1. Hf2Zr3N4 (space group P-3m1, trigonal), at p = 6 GPa: TM (remark: doubtful) electronic DOS in a window of about ±0.2 eV centered on the Fermi energy 0.428 states/eV per atom
2. UNiSb2 (space group P4/nmm): PBEsol+SOC (remark: not the ground state) electronic DOS in a window of about ±0.2 eV centered on the Fermi energy 1.445 states/eV per atom, largest local spin magnetic moment μ_spin 1.272 μ_B, maximum absolute local orbital moment 2.141 μ_B
3. SrPtGe3 (space group I4mm, tetragonal): rev-vdW-DF2 electronic DOS in a window of about ±0.2 eV centered on the Fermi energy 0.340 states/eV per atom
4. CoIr3 (space group Pm-3m, cubic): SCAN+rVV10 electronic DOS in a window of about ±0.2 eV centered on the Fermi energy 1.221 states/eV per atom, average electron speed at the Fermi level 4.461 10⁵ m/s
5. MgMn2B2 (space group I4/mmm): GGA-PBEsol electronic DOS in a window of about ±0.2 eV centered on the Fermi energy 0.646 states/eV per atom, spin polarization P close to the Fermi level 49.40 %, modulus of rigidity (Hill average) 90.41 GPa, Hill-averaged Young's modulus 237.4 GPa, elastic constant C11 266.4 GPa, elastic constant C12 220.0 GPa
6. MnGa4 (space group Im-3m, cubic), [110]–[001] shear strain: +1.5%: v2-sregTM (remark: not the ground state) electronic DOS in a window of about ±0.2 eV centered on the Fermi energy 0.309 states/eV per atom, spin polarization P close to the Fermi level 56.70 %, largest local spin magnetic moment μ_spin 0.899 μ_B; vs experiment: MnGa4 (Im-3m): ordered moment = 0.8 μB (for Mn, at 1.5 K, by neutron powder diffraction, on a polycrystal)
7. Y4Co4Ga (space group C2/m, monoclinic): MS-PBEl electronic DOS in a window of about ±0.2 eV centered on the Fermi energy 0.897 states/eV per atom
8. U3Si2B2 (space group I4/mmm): HLE17 electronic DOS in a window of about ±0.2 eV centered on the Fermi energy 1.531 states/eV per atom, spin polarization P close to the Fermi level 53.79 %, largest local spin magnetic moment μ_spin 2.835 μ_B
9. Au3Ni4In2 (space group C2/m), +1% biaxial strain in the (001) plane: r2SCAN+SOC electronic DOS in a window of about ±0.2 eV centered on the Fermi energy 0.541 states/eV per atom
10. zirconium monogermanide (space group Pnma, orthorhombic), under biaxial strain of -2.25% in the (001) plane, other dimensions fixed: GGA-PBEsol electronic DOS in a window of about ±0.2 eV centered on the Fermi energy 0.219 states/eV per atom, strain energy 21.01 meV/atom, mean in-plane stress σ_∥ (positive = tensile) -8.293 GPa
11. WRu2Zn (space group Fm-3m, cubic): vdW-DF3-opt1 electronic DOS in a window of about ±0.2 eV centered on the Fermi energy 0.162 states/eV per atom, average electron speed at the Fermi level 4.841 10⁵ m/s, modulus of rigidity (Hill average) 115.0 GPa, Hill-averaged Young's modulus 303.6 GPa, elastic constant C11 403.9 GPa, elastic constant C12 217.9 GPa
12. Hf6CSb (space group R-3, rhombohedral): HISS electronic DOS in a window of about ±0.2 eV centered on the Fermi energy 0.283 states/eV per atom
13. Co3Ni (space group P-6m2), -0.5% biaxial strain in the (0001) plane: LDA electronic DOS in a window of about ±0.2 eV centered on the Fermi energy 1.016 states/eV per atom, average electron speed at the Fermi level 2.904 10⁵ m/s, spin polarization P close to the Fermi level -57.40 %, largest local spin magnetic moment μ_spin 1.507 μ_B, strain energy 0.873 meV/atom, mean in-plane stress σ_∥ (positive = tensile) -2.699 GPa
14. Sr2MnNbO6 (space group Fm-3m, cubic): r²SCAN electronic DOS in a window of about ±0.2 eV centered on the Fermi energy 0.166 states/eV per atom, spin polarization P close to the Fermi level 100 %, largest local spin magnetic moment μ_spin 3.703 μ_B
15. Sc4CoAg3 (space group P4/mmm, tetragonal), +3.6% strain along [001], no Poisson relaxation: r²SCAN electronic DOS in a window of about ±0.2 eV centered on the Fermi energy 0.696 states/eV per atom, spin polarization P close to the Fermi level 5.80 %, largest local spin magnetic moment μ_spin 1.457 μ_B
16. La5P4As (space group Immm, orthorhombic): GGA-PBEsol electronic DOS in a window of about ±0.2 eV centered on the Fermi energy 0.122 states/eV per atom
17. Zr2MoGe2 (space group P4/mbm, tetragonal): r²SCAN (remark: doubtful: the k-mesh, or the interpolation on it, may be too coarse) electronic DOS in a window of about ±0.2 eV centered on the Fermi energy 0.244 states/eV per atom
18. WNb2S4Se2 (space group P3m1, trigonal): r²SCAN electronic DOS in a window of about ±0.2 eV centered on the Fermi energy 0.652 states/eV per atom
19. Ru2PtNiAl4 (space group P4mm, tetragonal): LDA electronic DOS in a window of about ±0.2 eV centered on the Fermi energy 0.430 states/eV per atom
20. Ag2NiSiTe4 (space group I-42m, tetragonal): r²SCAN electronic DOS in a window of about ±0.2 eV centered on the Fermi energy 0.634 states/eV per atom
21. Zr2Au2C (space group R-3m, rhombohedral), in the unit cell of Ti2Au2C: r²SCAN electronic DOS in a window of about ±0.2 eV centered on the Fermi energy 0.360 states/eV per atom, modulus of rigidity (Hill average) 85.14 GPa, Hill-averaged Young's modulus 231.2 GPa, elastic constant C11 340.9 GPa, elastic constant C12 187.5 GPa, elastic constant C13 242.0 GPa
22. Sr2PtAl (space group R3m, rhombohedral), under biaxial strain of +2.4% in the (0001) plane, other dimensions fixed: LDA electronic DOS in a window of about ±0.2 eV centered on the Fermi energy 0.835 states/eV per atom, average electron speed at the Fermi level 4.217 10⁵ m/s
23. Ni5Si (space group P-62m): vdW-DF3-opt2 electronic DOS in a window of about ±0.2 eV centered on the Fermi energy 1.212 states/eV per atom
24. Ti3S2Te4 (space group P3m1, trigonal): rev-vdW-DF2 electronic DOS in a window of about ±0.2 eV centered on the Fermi energy 0.485 states/eV per atom
25. Ir7Pb (space group Fm-3m, cubic): HSE06 (remark: doubtful) electronic DOS in a window of about ±0.2 eV centered on the Fermi energy 0.462 states/eV per atom
26. Al4NAs2Sb (space group R3m, rhombohedral): HSE06 electronic DOS in a window of about ±0.2 eV centered on the Fermi energy 0.067 states/eV per atom
27. Cu3AsS4 (space group Pm): HSE06 electronic DOS in a window of about ±0.2 eV centered on the Fermi energy 0.247 states/eV per atom
28. CrRh (space group R-3m, rhombohedral): WC (remark: not the ground state; doubtful) electronic DOS in a window of about ±0.2 eV centered on the Fermi energy 1.213 states/eV per atom, average electron speed at the Fermi level 4.068 10⁵ m/s
29. Co2AuSn4 (space group R-3m): r²SCAN electronic DOS in a window of about ±0.2 eV centered on the Fermi energy 0.483 states/eV per atom
30. MnPdN2 (space group I-42d, tetragonal): WC (remark: doubtful: the cell's symmetry or starting geometry may have kept it from a lower structure) electronic DOS in a window of about ±0.2 eV centered on the Fermi energy 0.792 states/eV per atom
31. Hf4BP3 (space group Pm-3m, cubic), at p = 4.5 GPa: r²SCAN electronic DOS in a window of about ±0.2 eV centered on the Fermi energy 0.317 states/eV per atom
32. CoRuCuAl2 (space group P4mm, tetragonal), [001]–[100] shear strain: +5.4%: GGA-PBEsol electronic DOS in a window of about ±0.2 eV centered on the Fermi energy 0.701 states/eV per atom, strain energy 14.86 meV/atom, τ 7.194 GPa